DFT results

crystal, symmetry, system, functional, remark, result, expt.
Hf2Ti3NbN6, "C2/m, monoclinic", +2% isotropic strain within the (001) plane, r2SCAN, -, maximum first-shell Hf–neighbour separation r_max 2.248 Å; strain component in the direction normal to (001) -1.012 %, -
InAlPSb, "R3m, rhombohedral", +2% isotropic strain within the (0001) plane, r2SCAN, -, strain component in the direction normal to (0001) -1.012 %, -
Co2Pd2Mn, R3m, -1.2% biaxial strain in the (0001) plane, PBEsol, -, computed VBM–CBM gap 0.00 eV, -
Fe2OF3, "Cmcm, orthorhombic", -0.5% isotropic strain within the (001) plane, PET-OMat-S (machine-learned potential), not the ground state, strain energy Es 0.308 meV atom⁻¹; average in-plane stress (tensile positive) -0.820 GPa, -
TaP (tantalum phosphide), "P-6m2, hexagonal", -, PW91+SOC, -, computed VBM–CBM gap 0.00 eV, "TaP (I41md): band gap = 0 eV (metallic, no gap)"
Al2SeS, R3m, -, PET-OMat-S+D3(BJ) (machine-learned potential), without LO-TO splitting, highest Γ-point phonon frequency 473 cm-1, -
GeSi2O6, C2, -, HSE06@PBE, -, computed VBM–CBM gap 6.69 eV, -
ZrTa4C5, "C2/m, monoclinic", +2.4% isotropic strain within the (001) plane, PET-MAD-S 1.6 (machine-learned potential), -, volume 11.8 Å³/atom, -